Calculated properties

Within PBE, SrAuSi3 (space group I4mm) is found to have a min. optical phonon freq. at Γ (imag. as negative) of 99.96 cm-1.
NaSnP (space group P63mc) (+1% biaxial strain in the (10-10) plane) was studied in AM05, where its volume equals 25.8 Å³/atom.
Within GFN1-xTB (tight binding), Nb2WMoS8 (space group Pmm2) ([100] axis strained uniaxially by +3%) (remark: doubtful: this method may have relaxed the cell to another structure than the given one) is found to have a near-Fermi-level density of states (DOS, window half-width ≈ 0.4 eV) of 0.580 states/eV per atom, a strain energy per atom of 5.639 meV atom⁻¹ and an axial stress under uniaxial loading (tensile positive) of 3.298 GPa.
Within SevenNet-0 (machine-learned potential), CoPt2Ni2Si4 (space group P3m1) is found to have a shear modulus (VRH average) of 21.54 GPa, an isotropic Young's modulus in the Voigt–Reuss–Hill (VRH) scheme of 62.18 GPa, a stiffness matrix element C11 of 273.0 GPa, a stiffness matrix element C12 of 184.1 GPa, a stiffness matrix element C13 of 129.8 GPa and a stiffness matrix element C33 of 238.0 GPa.
CuZn7O8 (space group Amm2) was studied in r2SCAN, where its volume equals 11.7 Å³/atom.
hexagonal close-packed Rb was studied in LDA (remark: doubtful: it includes the strain energy of another functional's geometry), where its energy relative to the I41/amd phase equals -54.58 meV atom⁻¹.
Within PBEsol, thortveitite-type Mg2As2O7 (space group C2/m) ([100] axis strained uniaxially by -1.6%) is found to have a lattice parameter a of 6.370 Å, a unit-cell edge length b of 8.665 Å, a lattice constant c of 4.815 Å, a density of 3.966 g/cc, an average nearest-neighbor distance of 1.766 Å and a min. Mg–1NN distance of 2.041 Å. Experiment gives Mg2As2O7 (C2/m) a = 6.567, b = 8.524, c = 4.739 Å (X-ray diffraction, on the paper's own axes). Experiment gives unstrained Mg2As2O7 (thortveitite type, C2/m) a density of 3.982 g/cm³ (directly measured density).
Zn2SnGeN4 (space group Pc) was studied in r²SCAN+D3(BJ), where its volume equals 12.2 Å³/atom.
A 2D slab of MoO3 (both in-plane lattice constants changed by -1.2%) was studied in SevenNet-0 (machine-learned potential), where its strain energy per atom equals 2.292 meV atom⁻¹ and its avg. in-plane σ_2D (tension > 0) equals -1.718 N/m.
AgCuAu2Sn2 (space group Cmcm) was studied in PET-OMat-S (machine-learned potential), where its ΔH_f equals -0.10 eV/atom.
LaGaO3 (space group Imma) ((010) biaxial strain, ε = +1.5%) was studied in HSEsol, where its calculated energy gap equals 4.97 eV. In experiments on unstrained LaGaO3 (orthorhombic perovskite, Pnma), the band gap is 4.4 eV.
Pb3Si5 (space group Amm2) (using the Sn3Si5 cell parameters) was studied in PBEsol, where its near-Fermi-level density of states (DOS, window half-width ≈ 0.2 eV) equals 0.209 states/eV per atom.
Within revPBE, Heusler CuRh2Sn (space group Fm-3m) (remark: doubtful: it includes the strain energy of another functional's geometry) is found to have a ΔH_f of -0.31 eV/atom.
CdZn3Te4 (space group P3m1) ([0001] axis strained uniaxially by +1%) was studied in PBE, where its lattice parameter a equals 4.411 Å, its lattice constant c equals 14.76 Å, its density equals 5.469 g/cc, its average nearest-neighbor distance equals 2.704 Å, its min. Cd–1NN distance equals 2.801 Å and its maximum distance from Cd to its first-shell neighbors equals 2.853 Å.
Nb2C (space group P-3m1) (on the lattice of Sc2C) was studied in PBEsol, where its average nearest-neighbor distance equals 2.243 Å and its average of the 3 shortest interatomic distances from the Nb site equals 2.243 Å.
Li2PbIn (space group Fm-3m) was studied in PBEsol+D3(BJ), where its ΔH_f equals -0.34 eV/atom.
CuO (space group P42/mnm) was studied in PET-OMat-S (machine-learned potential) (remark: doubtful: the cell is unstable against strain in DFT), where its stiffness matrix element C44 equals 0.71 GPa and its isotropic Poisson ratio (VRH) equals 0.464. Measurements on CuO (C2/c) find a Poisson's ratio of 0.31 (polycrystal, measured elastic data extrapolated to full density).
Pb4Sn3S5Se2 (space group R3m) was studied in PET-MAD-S 1.6 (machine-learned potential) (remark: without LO-TO splitting), where its maximum zone-center phonon frequency (no LO-TO splitting) equals 237 cm-1.
Pb3LaTa3O12 (space group R3m) (+2% uniaxial strain along [0001], other dimensions held) was studied in PBEsol, where its reciprocal of the direction-averaged inverse hole effective mass equals 0.888 mₑ, its strain energy per atom equals 3.098 meV atom⁻¹ and its axial stress under uniaxial loading (tensile positive) equals 3.960 GPa.
BeCo (space group Pm-3m) was studied in r2SCAN, where its near-Fermi-level density of states (DOS, window half-width ≈ 0.2 eV) equals 0.886 states/eV per atom, its average electron speed at the Fermi level equals 3.632 10⁵ m/s, its spin polarization near the Fermi level equals -65.54 % and its maximum site-projected spin moment equals 0.555 μB.
Within PET-OMat-S (machine-learned potential), Mg3SeTe2 (space group Immm) is found to have a volume of 24.7 Å³/atom.
Ho (space group P63/mmc) was studied in PBE, where its lattice parameter a equals 3.668 Å, its lattice constant c equals 5.908 Å, its density equals 7.957 g/cc and its average nearest-neighbor distance equals 3.635 Å. In experiments on it, a = 3.578, c = 5.618 Å (hcp, 297 K) and the density is 8.795 g/cm³ (hcp).
Within r²SCAN+rVV10, Eu2SSe (space group R-3m) (remark: doubtful) is found to have a near-Fermi-level density of states (DOS, window half-width ≈ 0.2 eV) of 0.562 states/eV per atom and a spin polarization near the Fermi level of 85.34 %.
Al5As3Sb2 (space group R3m) was studied in PBEsol, where its calculated energy gap equals 0.59 eV.